Calculated properties

double perovskite Ba₂CdOsO₆, P = 3 GPa | PBEsol | atomic volume 14 Å^3/atom
NaAg2 [Fd-3m] | PBE | atomic volume 21 Å^3/atom [experiment: volume 20.72 Å³/atom (diffraction)]